DFT results

At the r²SCAN+rVV10 level, ordered Cd0.5Zn0.5O (R3m) (+1% biaxial strain in the (11-20) plane, other dimensions held) shows a calculated smallest direct gap of 0.261 eV.
According to PBEsol0, YSc2N3 (P-3m1) (+2% uniaxial strain along [0001], other dimensions held) has a calculated smallest direct gap of 2.445 eV.
According to HSE06@PBE, ZrSi2N4 (P21/m) has a calculated smallest direct gap of 3.317 eV.
According to HSE, a sheet of ZnSc2Se4 has a calculated smallest direct gap of 1.902 eV.
According to B3LYP, cubic STO (+2% uniaxial strain along [001]) has a calculated smallest direct gap of 3.870 eV. As measured, unstrained SrTiO3 (cubic perovskite, Pm-3m) has a smallest direct gap of 3.75 eV.
At the GGA-PBEsol level, Cu2InGaO4 (P-3m1) (+2.4% uniaxial strain along [1-100], other dimensions held) shows a calculated smallest direct gap of 0.885 eV.
At the PBE0 level, yttrium fluoride (Pm-3m) shows a calculated smallest direct gap of 10.40 eV.
At the optB86b-vdW level, Cs2PbO3 (Cmc21) (+2% uniaxial strain along [001]) shows a calculated smallest direct gap of 1.354 eV.
According to GW (G0W0 from PBE), cubic cesium cadmium chloride (Pm-3m) has a calculated smallest direct gap of 4.526 eV. Measurements on CsCdCl3 (P63/mmc) find an optical gap of 4.75 eV (optical absorption).
At the PW91 level, an atomically thin sheet of tin(II) bromide shows a calculated smallest direct gap of 2.699 eV.
According to GGA-PBE, LAO (Imma) (at 3 GPa) has a calculated smallest direct gap of 3.858 eV. In experiments on LaAlO3 (perovskite, R-3c) at ambient pressure, the band gap is 5.6 eV.
At the r²SCAN level, 8H-SiC (P63mc) (+1.5% biaxial strain in the (0001) plane) shows a calculated smallest direct gap of 3.276 eV. In the lab, unstrained SiC (cubic, F-43m) shows a smallest direct gap of 6.0 eV (300 K).
According to GGA-PBE, an atomically thin sheet of GeSb2STe3 (+1.5% uniaxial strain in its plane, at right angles to a shortest lattice vector) has a calculated smallest direct gap of 0.519 eV.
At the r²SCAN level, Sc7YN8 (C2/m) shows a calculated smallest direct gap of 1.221 eV.
According to HSE06@PBE, beta-Si3N4 (P63/m) (at 1.5 GPa) has a calculated smallest direct gap of 5.978 eV. Measurements on Si3N4 (Fd-3m) at ambient pressure find a band gap of 5.05 eV.
At the LDA level, MoSSe (P63mc) (+0.75% biaxial strain in the (0001) plane) shows a calculated smallest direct gap of 1.573 eV.